DFT results

[r²SCAN] Li4Ba3Bi4 (Immm): crystal density = 6.27 g/cc, ΔE vs. competing phases = -5 meV/atom, atomisation energy per atom = 2.91 eV atom⁻¹, DOS at EF = 0.13 per eV per atom
[r²SCAN] Y3Tl (221) (Pm-3m): work function φ = 2.96 eV
[r²SCAN] La3SbI3 (310) (I4132): work function φ = 2.82 eV
[r2SCAN, against HSE06's band edges] WO3 (Pbcm), Zr on W's site: donor ionization energy = 1.68 eV, acceptor transition level relative to the valence band maximum = 1.22 eV, trap depth of the deepest defect level, relative to the nearest band edge = 1.22 eV, defect emission peak energy = 0.91 eV, classical energy barrier to non-radiative capture at the defect = 0.18 eV
[r²SCAN] Y3Ag3Ga8 (Immm): ΔHf = -0.51 eV atom⁻¹
[r2SCAN+rVV10] HfZr3N2 (Amm2): calculated band-gap energy = 0.00 eV
[r²SCAN] RbAg3Cu4Al8Te16 (I-4), (101) surface (remark: may be polar): surface energy σ = 0.37 J/m²
[r2SCAN+D4] Cd2SeS (P3m1): volume per atom = 26.8 Å^3/atom
[r2SCAN+rVV10] Ta2Co (I4/mcm): volume per atom = 15.2 Å^3/atom; vs measured: volume = 15.49 Å³/atom (diffraction)
[r2SCANh] CaMg28Cd2ZnO32 (I4/mmm): magnetic moment = 0.00 μ_B/atom
[r²SCAN] CrCoSi (Pnma): volume per atom = 12.0 Å^3/atom
[r2SCAN+rVV10] lithium hexafluorotantalate (LiTaF6) (R-3): bulk modulus K = 22 GPa
[RPBE] Hf3Pd4As4 (121) (Immm), slab: large: DFT-RPBE adsorption energy E_ads of H = -0.015 eV
[r2SCAN+rVV10] Ba3Sn4Bi (Cmcm): bulk modulus K = 34 GPa
[r²SCAN] CaYIn6 (P4/mmm): magnetic moment = 0.00 μ_B/atom
[HSE] SrAuO2 (C2/m): minimum vertical separation between the two lowest conduction bands near the CBM (HSE06, up to 5 eV) = 1.60 eV
[r2SCAN+rVV10] Tl2BeCl4 (Pnma): rigidity modulus = 10 GPa, tensile modulus = 26 GPa
[r²SCAN] MgPd2 (001) (Pnma): work function φ = 4.08 eV
[G₀W₀@r2SCAN (with r2SCAN's spin-orbit coupling added)] AgMg2AlSe4 (Pmn21): calculated direct bandgap Eg,dir (G0W0 with SOC) = 3.56 eV, calculated direct QP gap minus fundamental QP gap (G_0W_0, SOC included) = 0.00 eV
[r²SCAN] Ti(CO3)2 (Pa-3): calculated band-gap energy = 2.60 eV
[r²SCAN] Cr5Si (Cmmm), (001) surface, no spin: surface energy σ = 3.12 J/m²
[r2SCAN+U] CaNiTeO6 (P312): ΔHf = -1.65 eV atom⁻¹
[r2SCAN, against HSE06's band edges] La3Sc5O12 (Ia-3d), Zn on Sc's site: acceptor transition level relative to the valence band maximum = 1.15 eV
[r²SCAN] RbAuSeS2 (C2/c): magnetic moment = 0.00 μ_B/atom
[GGA-PBEsol] TaMn (210) (Pm-3m), NM calculation: surface energy σ = 3.60 J/m²
[r2SCAN+rVV10] Cd5Se4S (Imm2): crystal density = 5.46 g/cc, ΔE vs. competing phases = 3 meV/atom, atomisation energy per atom = 2.79 eV atom⁻¹
[an estimate of Ce³⁺'s light (r2SCAN+U ΔSCF and a learned potential's force constants, scaled to measurement)] calcium hydroxide-II: estimated Ce³⁺ 5d→4f emission energy = 3.24 eV
[r²SCAN] BaGeN2 (Pbca): elongation of the equilibrium crystal shape = 1.06, flatness of the equilibrium crystal habit = 1.14, Wulff area fraction of the main facet family = 27 %, weighted surface energy γ̄ (Wulff shape) = 1.05 J/m², formation energy of a 5 nm nanoparticle = -0.493 eV atom⁻¹, ECS sphericity = 0.932
[r²SCAN] LiSr4B3N6 (Im-3m), neutral N vacancy (remark: unsure): net moment change per monovacancy (ΔM_vac) = 0.00 μ_B
[r²SCAN] Tm2PdGe (P21/m): bulk modulus K = 94 GPa
[r2SCAN+rVV10, against HSE06's band edges] MgHgTe2 (R3m), Na(Mg) defect: donor ionization energy = 0.81 eV, acceptor transition level relative to the valence band maximum = 0.22 eV, trap depth of the deepest defect level, relative to the nearest band edge = 0.22 eV
[r²SCAN] MgZn2Te3 (Cc), (33-1) surface: surface energy σ = 0.33 J/m²